DFT (PBE) predicts that RuTi (Pm-3m) (on the lattice of RuAl) has a density of states within about 0.2 eV of the Fermi energy of 0.252 states/eV per atom and a Fermi velocity averaged over the Fermi surface of 7.613 10⁵ m/s. r2SCAN meta-GGA gives β′-AgZn ([001], [110] shear strain component = +2.25%) a density of states within about 0.2 eV of the Fermi energy of 0.233 states/eV per atom, a Fermi velocity averaged over the Fermi surface of 14.76 10⁵ m/s, a strain energy of 1.019 meV/atom and a shearing stress (τ) of 1.265 GPa. DFT (PBEsol) predicts that hexagonal NbW2CN2 (P-6m2) (-2.4% (0001) biaxial strain) has a density of states within about 0.2 eV of the Fermi energy of 0.278 states/eV per atom, a strain energy of 32.03 meV/atom and an average in-plane stress (tensile positive) of -21.52 GPa. DFT (PBE) predicts that orthorhombic Nb-W compound NbW (Cmme) has a density of states within about 0.2 eV of the Fermi energy of 0.655 states/eV per atom. WC predicts that tetragonal hafnium nitride (Hf2N) (P4_2/mnm) ([001] axis strained uniaxially by +2%) has a density of states within about 0.2 eV of the Fermi energy of 0.441 states/eV per atom. DFT (PBE) gives tetragonal ZnGeSn2N4 (I-4) (-1.6% (001) biaxial strain) a density of states within about 0.2 eV of the Fermi energy of 0.193 states/eV per atom. DFT (PBEsol) predicts that hexagonal Nb-Ru compound NbRu (P-6m2) (using the NbCu cell parameters) has a density of states within about 0.2 eV of the Fermi energy of 1.285 states/eV per atom and a Fermi velocity averaged over the Fermi surface of 4.145 10⁵ m/s. DFT (PBE) predicts that hexagonal lutetium gold germanide (LuAuGe) (P6_3mc) ([0001] axis strained uniaxially by -1%) (remark: doubtful) has a density of states within about 0.2 eV of the Fermi energy of 0.152 states/eV per atom. DFT (PBE) gives ZrTiN2 (R-3m) a density of states within about 0.2 eV of the Fermi energy of 0.408 states/eV per atom, a Fermi velocity averaged over the Fermi surface of 6.627 10⁵ m/s and a ΔE (vs. C2/m phase) of -1.63 meV/atom. SCAN gives orthorhombic La-Ir-Sn compound La2IrSn4 (Amm2) a density of states within about 0.2 eV of the Fermi energy of 0.506 states/eV per atom. rev-vdW-DF2 predicts that tetragonal hafnium tantalum carbide (HfTaC2) (P4/mmm) has a density of states within about 0.2 eV of the Fermi energy of 0.263 states/eV per atom, a Fermi velocity averaged over the Fermi surface of 8.188 10⁵ m/s, a shear modulus (VRH average) of 220.4 GPa, a polycrystalline Young's modulus (Hill) of 529.5 GPa, a single-crystal elastic constant C11 of 574.3 GPa and a single-crystal elastic constant C12 of 189.0 GPa. In the lab, HfTaC2 (alloy, Fm-3m) shows a Young's modulus of 559.3 GPa. LAK predicts that Ti3Se4Te2 (P-3m1) has a density of states within about 0.2 eV of the Fermi energy of 0.304 states/eV per atom.